DFT results

At the GFN1-xTB (tight binding) level, Pb3Se2Te [P-3m1] (-1.5% biaxial strain in the (0001) plane) (remark: without LO-TO splitting) shows a highest zone-center phonon of 190 cm-1.

At the DFT (PBEsol) level, Si3C2Ge [Imm2] shows a volume of 13.0 Å³/atom.

At the DFT (PBE) level, lead-tin yellow type I (O4Pb2Sn) [#135] shows an electron effective mass of 0.32 m_e.

According to AM05, ordered In0.5Al0.5P0.5Sb0.5 [#25] (remark: doubtful: the gap is so narrow that the bands may be crossed or inverted) has a calculated band gap of 0.14 eV.

At the DFT-LDA level, an atomically thin sheet of Te2Zr (uniaxial strain of +1% parallel to the shortest primitive vector) shows a work function of 5.11 eV.

According to SevenNet-l3i5 (machine-learned potential), Pb2Si2CGe3 [Cmm2] has a shear modulus (Hill average) of 20.82 GPa, a Young's modulus (Hill average) of 55.63 GPa, a Poisson's ratio (Hill average) of 0.336, a longitudinal speed of sound in a polycrystal of 3.703 km/s, a transverse speed of sound in a polycrystal of 1.840 km/s and an elastic Debye temperature of 214.2 K.

According to PET-OMAD-S (machine-learned potential), Ni2Sc2Sn [#127] (-0.75% [001] uniaxial strain) has a volume of 16.4 Å³/atom. Experiment gives unstrained Ni2Sc2Sn (P4/mbm) a volume of 17.00 Å³/atom (diffraction).

According to rSCAN, ordered InP0.5As0.5 [#115] has a calculated smallest direct gap of 0.284 eV.

According to DFT (PBEsol), an atomically thin sheet of PdSe2 has an electron effective mass of 0.65 m_e.

According to DFT (r2SCAN), Ge4PbSi3 [#25] has a volume of 23.6 Å³/atom.

According to DFT (r2SCAN), Ir2P [Fm-3m] has a density of states within about 0.2 eV of the Fermi level of 0.267 states/eV per atom and a mean Fermi velocity of 10.99 10⁵ m/s.

According to SCAN, CNTi2 [#12] (R-3m ordering) has a density of states within about 0.4 eV of the Fermi level of 0.299 states/eV per atom.